First-principles data

- antiperovskite Sc₃AlC (No. 221): DFT-r2SCAN shear modulus (VRH average) 89.85 GPa, Young's modulus (Voigt–Reuss–Hill average) 209.8 GPa, C11 232.4 GPa, C12 41.49 GPa, C44 86.30 GPa, Poisson's ratio from the Hill-averaged bulk and shear moduli 0.167
- B2 TiCo: MACE-MPA-0 (machine-learned potential) shear modulus (VRH average) 41.60 GPa, Young's modulus (Voigt–Reuss–Hill average) 115.0 GPa, C11 199.3 GPa, C12 144.3 GPa, C44 54.88 GPa, Poisson's ratio from the Hill-averaged bulk and shear moduli 0.382 [measured: shear modulus = 54 GPa, Young's modulus = 143 GPa, C11 = 203 GPa (rectangular parallelepiped resonance), C12 = 129 GPa (rectangular parallelepiped resonance), C44 = 68 GPa (rectangular parallelepiped resonance)]